Crystal  Space group  System  Theory  Result  experimental value
Ga2Al3BAs6  Cm, monoclinic  point defect Cd_Al (site 3 of 3), 1-in-18 replacement  hybrid DFT (HSE06)  calculated widest band gap in the vicinity of the Fermi level 1.101 eV; calculated occupied-unoccupied gap 0.000 eV  -
ilmenite ZnSnO3  -  point defect Co_Zn, 25% Co-doped  SCAN0  calculated widest band gap in the vicinity of the Fermi level 3.946 eV; calculated occupied-unoccupied gap 3.946 eV; net spin magnetic moment per cell 3 μ_B; largest on-site spin moment 2.786 μ_B  undoped ZnSnO3 (R-3): band gap = 3.7 eV (powder, optical absorption)
CdZn5O6  C222  S substituting for O (next to 1 Cd and 3 Zn), 1 in 12  mBEEF  calculated widest band gap in the vicinity of the Fermi level 1.002 eV; calculated occupied-unoccupied gap 1.002 eV  -
W2Mo2S7Te  Pm, monoclinic  point defect Br_Te, 1-in-4 replacement  HSE06+D3(BJ)  calculated widest band gap in the vicinity of the Fermi level 1.234 eV; calculated occupied-unoccupied gap 0.000 eV  -
CaSnO3  R-3  Ti substituting for Sn, 1 in 8  r2SCAN0  calculated widest band gap in the vicinity of the Fermi level 6.192 eV; calculated occupied-unoccupied gap 6.192 eV  undoped CaSnO3 (R-3): band gap = 4.4 eV (powder, optical absorption)
RaSr3S4  Cmmm, orthorhombic  point defect Va_Ra^{0}, 32-atom simulation cell  hybrid DFT (HSE06)  calculated widest band gap in the vicinity of the Fermi level 3.109 eV; calculated occupied-unoccupied gap 0.000 eV; net spin magnetic moment per cell 2 μ_B; largest on-site spin moment 0.316 μ_B  -
KAuTe2  P4/mbm  -  hybrid DFT (HSE06)  calculated widest band gap in the vicinity of the Fermi level 1.375 eV; calculated occupied-unoccupied gap 1.375 eV  -
trigonal Na3InCl6  -  point defect Br_Cl, 1-in-24 replacement  HISS  calculated widest band gap in the vicinity of the Fermi level 5.726 eV; calculated occupied-unoccupied gap 5.726 eV  -